Ir7 Ni5 (Pmm2, No. 25) by N12 → density of states N(E) averaged over approximately EF ± 0.4 eV 1.435 states/eV per atom
As1 Cu1 Np1 O1 (P4/nmm, No. 129) by rMS-RPBEl → density of states N(E) averaged over approximately EF ± 0.2 eV 1.441 states/eV per atom, electron spin polarization in an energy window around EF 93.74 %, largest local magnetic moment (spin contribution) 3.325 Bohr magnetons
Sn3Si3N8 (C2), +1.5% uniaxial strain along [001] by GW (G₀W₀@r2SCAN) → computed band-gap energy 2.9 eV
Ge6 Pb1 Ta5 (Cmmm, No. 65) by PBEsol → density of states N(E) averaged over approximately EF ± 0.4 eV 0.560 states/eV per atom
A15 Cr3Ru (Pm-3n, No. 223) by LDA → enthalpy of formation 0.1 eV/atom
Cu1 In1 S1 Se1 (C2, No. 5), ordering with P1 symmetry, 50% of pairs unlike by HISS (remark: doubtful: it includes the strain energy of another functional's geometry) → energy relative to the Cc ordering 86.94 meV atom⁻¹
Cr1 N6 Nb3 Zr2 (P3m1, No. 156), NSP calculation by HSE06 → computed band-gap energy 0.0 eV
Mn1 O6 Sr2 W1 (P2_1/c, No. 14) by HSE06 (remark: not the ground state) → volume per atom 13 Å³ per atom; vs experimental value: volume 12.92 Å³/atom (diffraction)
CsCl-type CuTi by SevenNet-l3i5 (machine-learned potential) → GH 32.37 GPa, VRH-averaged elastic modulus E 89.70 GPa, c11 149.2 GPa, c12 121.6 GPa, c44 56.50 GPa, Hill-averaged Poisson ratio 0.386; vs experimental value: CuTi (amorphous): Poisson's ratio 0.36 (293 K); CuTi (amorphous): Young's modulus 100 GPa
MgSiB4 (P6/mmm) by PBEsol → lowest ω_opt(Γ) (< 0 if imaginary) 40.27 cm-1
Cd3 Hg1 S7 Zn3 (R3m, No. 160) by HSE06 → unit-cell edge length a 4.014 Å, lattice parameter c 69.61 Å, mass density 4.914 g/cm³, mean nearest-neighbour distance 2.429 Å
Al1 In1 S6 Si2 (P312, No. 149) by rev-vdW-DF2 → directionally averaged hole effective mass (harmonic mean) 1.612 m₀, GH 20.85 GPa, VRH-averaged elastic modulus E 52.86 GPa, c11 139.6 GPa, c12 40.14 GPa
Hf1 S10 Ti4 (P-3m1, No. 164), (0001) plane strained biaxially by -1.5% by r2SCAN+D3(BJ) → strain energy 5.787 meV atom⁻¹, average of the two in-plane principal stresses (tension taken as positive) -2.916 GPa
Ag1 Co1 Cu1 Ru1 (Pmm2, No. 25) by PBEsol (remark: without LO-TO splitting) → highest phonon wavenumber at q = 0 (without LO–TO splitting) 255 cm-1
ScVO3 (Pnma), +0.5% uniaxial strain along [010] by r2SCAN → volume per atom 10 Å³ per atom
Ag2 Ge1 Hg1 S4 (Pmn2_1, No. 31), cell parameters taken from Ag2HgGeSe4 by HSE12s → onset of the high-absorption region (α ≥ 10/μm) 2.571 eV, R(589 nm) 22.14 %, refractive index at 589 nm 2.717, extinction coefficient k at 589 nm 0.378, refractive index at 193 nm 2.237, extinction coefficient k at 193 nm 1.049
F2 Fe2 O4 Sr3 (I4/mmm, No. 139) by r2SCAN → c13 51.67 GPa, c33 157.9 GPa, c44 20.59 GPa, largest local magnetic moment (spin contribution) 3.402 Bohr magnetons, Hill-averaged Poisson ratio 0.320, aggregate compressional wave velocity VP 5.445 km/s
Hg3 Mg1 S4 (R3m, No. 160), (0001)-plane biaxial strain: +2.4%, cell clamped out of plane by M06-SX → computed direct band gap 0.997 eV
Au3 Li7 (C2/m, No. 12), cell parameters taken from Au3Ag7 by PET-OMAD-S (machine-learned potential) → GH 15.37 GPa, VRH-averaged elastic modulus E 38.26 GPa, Hill-averaged Poisson ratio 0.244, aggregate compressional wave velocity VP 2.672 km/s, polycrystalline transverse sound velocity 1.554 km/s, θD from the mean sound velocity 200.9 K
CN6O (Pnma), +2.25% biaxial strain in the (001) plane by r2SCAN+D3(BJ) (remark: doubtful: the pseudopotential, basis or grid may have caused an error) → unit-cell edge length a 5.492 Å, lattice parameter b 5.631 Å, lattice parameter c 13.69 Å, mass density 1.758 g/cm³; vs experimental value: CN6O (Pnma): a = 5.431, b = 5.797, c = 13.8 Å (150 K, diffraction, on the paper's own axes)
Au1 Pb1 Zn2 (P4/mmm, No. 123) by PBEsol (remark: without LO-TO splitting) → highest phonon wavenumber at q = 0 (without LO–TO splitting) 141 cm-1
C4 Nb4 V1 (I4/m, No. 87) by r2SCAN-L (remark: doubtful: it includes the strain energy of another functional's geometry) → enthalpy of formation -0.6 eV/atom
Al1 Fe2 Nb1 (P4/mmm, No. 123) by PET-OMat-S (machine-learned potential) → GH 96.23 GPa, VRH-averaged elastic modulus E 248.0 GPa, c11 333.2 GPa, c12 138.3 GPa, c13 114.5 GPa, c33 356.0 GPa
Co1 Cu4 Ta1 (F-43m, No. 216) by r2SCAN → volume per atom 12 Å³ per atom
Br1 F3 K4 (Pmmm, No. 47) by vdW-DF-cx (remark: doubtful) → directionally averaged hole effective mass (harmonic mean) 1.473 m₀
Cd1 O4 Zn3 (R-3m, No. 166), (0001) plane strained biaxially by +1% by SevenNet-0+D3(BJ) (machine-learned potential) → volume per atom 11 Å³ per atom
Ba4 I2 Pb1 Se1 (P2/m, No. 10), (001) plane strained biaxially by -3% by PET-OMat-S+D3(BJ) (machine-learned potential) → strain energy 7.175 meV atom⁻¹, average of the two in-plane principal stresses (tension taken as positive) -0.910 GPa
Cl2 I1 K1 Li2 (I-42m, No. 121), cell parameters taken from Li2TlICl2 by HSE06 → electron band mass 0.41 m₀
Co1 Ge1 Ta1 (P-43m, No. 215) by r2SCAN → mass density 10.81 g/cm³, mean nearest-neighbour distance 2.472 Å, unit-cell edge length a 5.770 Å
Br1 Cs1 O3 U1 (P2_1/m, No. 11) by PET-MAD-S 1.6 (machine-learned potential) → volume per atom 24 Å³ per atom
Cu2 Ge1 Y2 (Cmmm, No. 65) by SevenNet-0 (machine-learned potential) → GH 19.21 GPa, VRH-averaged elastic modulus E 52.72 GPa, Hill-averaged Poisson ratio 0.372, aggregate compressional wave velocity VP 3.827 km/s, polycrystalline transverse sound velocity 1.727 km/s, θD from the mean sound velocity 215.5 K
Co3 Mo3 Pt2 (Pmm2, No. 25) by r2SCAN → volume per atom 14 Å³ per atom